DFT results

rhombohedral SnCdSeTe in R3m, No. 160
functional: rVV10
remark: without LO-TO splitting
highest phonon wavenumber at q = 0 (without LO–TO splitting): 124 1/cm

zinc-blende aluminium phosphide, uniaxial strain ε = -4.5% along [110]
functional: LDA
remark: without LO-TO splitting
highest phonon wavenumber at q = 0 (without LO–TO splitting): 461 1/cm
measured: unstrained AlP (F-43m): zone-centre TO phonon = 13.2 THz

wurtzite aluminum nitride, (0001)-plane biaxial strain: +0.5%
functional: PBEsol
remark: without LO-TO splitting
highest phonon wavenumber at q = 0 (without LO–TO splitting): 711 1/cm
measured: AlN (F-43m): highest zone-centre phonon = 646 cm⁻¹ (film, infrared spectroscopic ellipsometry)

MgS2 in R-3m, started as R-3m
functional: revPBE+D4
remark: without LO-TO splitting
highest phonon wavenumber at q = 0 (without LO–TO splitting): 523 1/cm

Sn3PbO4, 2D sheet, -0.8% in-plane uniaxial strain perpendicular to the shortest lattice vector
functional: PET-MAD-S 1.6 (machine-learned potential)
remark: without LO-TO splitting
highest phonon wavenumber at q = 0 (without LO–TO splitting): 550 1/cm

tetragonal ordered Hf0.5Zr0.5O2 in P-4m2, No. 115, (110)-plane biaxial strain: +0.8%
functional: PBEsol
remark: without LO-TO splitting
highest phonon wavenumber at q = 0 (without LO–TO splitting): 651 1/cm

orthorhombic ordered Hf0.25Ti0.75O2 in Cmmm, No. 65, (001)-plane biaxial strain: +1%
functional: PBEsol
remark: without LO-TO splitting
highest phonon wavenumber at q = 0 (without LO–TO splitting): 780 1/cm

trigonal Cd3Zn3SSe5 in P3m1, No. 156
functional: PBE
remark: without LO-TO splitting
highest phonon wavenumber at q = 0 (without LO–TO splitting): 298 1/cm